Simulation summary

DFT-PBEsol gives Ga1 In3 N4 (Cm, No. 8) (biaxial ε_∥ = +1.2%, (100) plane) a longest center-to-vertex distance in the Ga coordination polyhedron of 2.051 angstrom and a strain along the (100) plane normal of -0.855 %.

DFT-PBE predicts that Ba1 Ce1 Cl3 N1 (Ima2, No. 46) ((001) biaxial strain, ε_∥ = +3.6%, ε_⊥ = 0) has a strain energy of 6.321 meV per atom and an avg. in-plane stress (+ = tension) of 1.006 GPa.

PET-OMat-S+D3(BJ) (machine-learned potential) gives In1 N2 Sc1 (R-3m, No. 166) (biaxial ε_∥ = +0.75%, (0001) plane) a minimum optical phonon frequency ω_min at the Γ point (imaginary modes negative) of 141.9 cm-1.

SCAN predicts that NdS (Fm-3m) (+1.2% uniaxial strain along [001]) has a density of states N(E) averaged over approximately E_F ± 0.2 eV of 1.159 states/eV per atom, a mean Fermi speed of 2.433 10⁵ m/s, a spin polarization ratio near the Fermi energy of 73.14 % and a maximum site-projected spin moment of 2.930 μ_B.

SevenNet-0 (machine-learned potential) predicts that Cu1 F4 In1 (R-3m, No. 166) has an E_form of -1.87 eV/atom.

DFT-PBEsol predicts that B1 P2 Sc1 (P-3m1, No. 164) has an average volume per atom of 14.7 A^3/atom.

PBE+D3(BJ) predicts that 2H-WSe2 (biaxial ε_∥ = +0.5%, (0001) plane) has a computed lowest direct band-gap energy E_dir of 1.498 eV. Experiment gives unstrained WSe2 (P63/mmc) a smallest direct gap of 1.62 eV (300 K, piezoreflectance).

rSCAN predicts that Fe1 O4 Sb1 (Cmmm, No. 65) (+2.4% [010] uniaxial strain, lateral dimensions fixed) has a maximum site-projected spin moment of 4.138 μ_B.